Simulation summary

[optB86b-vdW] Ca₂CuO₃ in Immm, No. 71: DOS near EF (about ±0.4 eV) = 0.129 states/eV per atom
[vdW-DF] Y₃NiAl₃Ge₂ in P6̄2m, No. 189, (101̄0) surface, d_slab = 17.9 Å: vacuum work function = 2.7 eV
[MACE-MPA-0+D3(BJ) (machine-learned potential)] GaB3N4 in P-43m: bulk modulus K = 309 GPa
[LDA] Ta₃Cr in P4/mmm, No. 123, (110) surface, d_slab = 6.7 Å: vacuum work function = 4.6 eV
[PBEsol] rock-salt GaTe in Fm-3m, (110) surface, 6.1 Å film: calculated E_gap = 0.0 eV [lab value: bulk GaTe (monoclinic layered, C2/m): band gap 1.66 eV (photoluminescence)]
[BEEF-vdW] YSc2 in P-3m1: DOS near EF (about ±0.4 eV) = 1.794 states/eV per atom
[r²SCAN+rVV10] Cr₂AsPS₈ in Cm, No. 8: mh* (harmonic average over directions) = 1.145 m_e, Voigt–Reuss–Hill shear modulus = 21.06 GPa, Young's modulus E in the Hill approximation = 51.92 GPa, largest single-site spin moment (m_max) = 2.833 μ_B, energy of mixing ΔE_mix (reference states: CrPS₄ and CrAsS₄, both in space group C2/m) = 2.606 meV per atom, Poisson's ratio (Voigt–Reuss–Hill average) = 0.233
[LDA] KYTe2 in R-3m, (10-10) surface, 7.7 Å film: EA = 4.2 eV
[r²SCAN+rVV10] NbW2 in Cmmm, (100) surface, 9.6 Å film: DOS near EF (about ±0.2 eV) = 0.825 states/eV per atom
[HISS] Ba₃LaAg₄ in P4/mmm, No. 123, (110) surface, d_slab = 8.3 Å: DOS near EF (about ±0.2 eV) = 0.839 states/eV per atom
[PBEsol] CdZnS₂ in Pmn2₁, No. 31, (110) surface, d_slab = 10.2 Å: surface energy σ = 0.4 J m⁻²
[HSE06] K2H2AlOF5 in Cmcm, In substituting for Al, 1 in 4: calculated largest Eg near the Fermi energy = 7.293 eV, calculated ε(lowest unoccupied) − ε(highest occupied) = 7.293 eV
[r²SCAN+D3(BJ)] NbCl₃Br in C2/m, No. 12, Xeᵢ⁰, 30-atom supercell: displacement d_max of the most displaced host atom = 1.138 angstrom
[PET-OMAD-S (machine-learned potential)] HfSn₃S₃Se₅ in P3m1, No. 156, Se_Sn⁰ (site 3 of 3), 36-atom simulation cell, with respect to the elemental phases (remark: doubtful: it includes the strain energy of another functional's geometry): defect formation enthalpy ΔHf = 1.8 eV
[rVV10] Sn₂GeS₂Se₄ in C2/m, No. 12, freestanding sheet, 1-layer-thick film: ionization energy = 6.1 eV
[HSE06] Pd2Au2Al in I4/mmm, (110) surface, 8.2 Å film (remark: doubtful: it includes the strain energy of another functional's geometry): surface energy σ = 1.2 J m⁻²
[PBEsol] Co₂AgAl in P6̄m2, No. 187, (112̄0) surface, d_slab = 6.7 Å: vacuum work function = 4.3 eV
[PBEsol] Mn₂CoAl in F4̄3m, No. 216, Mg_Mn (next to 4 Co and 4 Mn), 1-in-16 replacement (remark: doubtful): calculated ε(lowest unoccupied) − ε(highest occupied) = 0.000 eV
[SOGGA] RaMnSbF in P4/nmm, No. 129, (100) surface, d_slab = 9.0 Å (remark: not the ground state): DOS near EF (about ±0.2 eV) = 0.509 states/eV per atom, near-EF spin polarization = -15.66 %, largest single-site spin moment (m_max) = 3.308 μ_B
[LDA] Ti₂Al₃, thin (100)-oriented layer, parent-cubic {110} orientation, thickness of about 8 Å, with replacement of the outermost aluminum by silicon: DOS near EF (about ±0.2 eV) = 0.877 states/eV per atom
[PBEsol] BaAu₂ in I4₁/amd, No. 141, (110) surface, d_slab = 9.4 Å: vacuum work function = 2.8 eV
[r2SCAN] MnCo₄Ni₈ in C2/m, No. 12: magnetization M = 1.3 μB/atom
[HISS] RhGeTe in Pbca, No. 61: calculated lowest direct bandgap = 1.038 eV
[MACE-MPA-0 (machine-learned potential)] Mo3Te4 in R-3, Cr substituting for Mo, 1 in 12: substitution energy E_sub = 0.5 eV